Computed values

When huntite-type HoAl3(BO3)4 is calculated with HSE06 (remark: 4f levels left out), the computed band gap is 7.53 eV.
Experiment gives BaAu2S2 (I41/amd) a band gap of 2.49 eV. When tetragonal BaAu2S2 in I4_1/amd, tetragonal is calculated with HSE06, the computed band gap is 2.46 eV.